DFT results

At the PET-OMat-S (machine-learned potential) level, hexagonal Ti₄CdAlC₂ [P6̄m2] shows a cell volume per atom of 14.6 Å3/atom.
According to PBE+D3(BJ), rhombohedral AuInSe₂ [R3m] has a cell volume per atom of 27.7 Å3/atom.
At the MACE-MPA-0+D3(BJ) (machine-learned potential) level, monoclinic In₄Al₃GaS₄Se₄ [Pm] shows a cell volume per atom of 25.7 Å3/atom.
According to DFT-PBE, PbHg2Zn3Se6 [Cm] has a cell volume per atom of 27.8 Å3/atom.
At the MACE-MPA-0 (machine-learned potential) level, delafossite CuAlO₂ [R3̄m] shows a cell volume per atom of 10.3 Å3/atom. As measured, it has a volume of 10.04 Å³/atom (diffraction).
At the MACE-MPA-0 (machine-learned potential) level, TiSnO4 [P21/c] shows a cell volume per atom of 10.7 Å3/atom.
At the PBE+D3 level, orthorhombic Ga₃AlP₃Sb [Pmm2] shows a cell volume per atom of 22.8 Å3/atom.
At the DFT-PBEsol level, tetragonal RuCuAl₄ [P4/mmm] shows a cell volume per atom of 16.2 Å3/atom.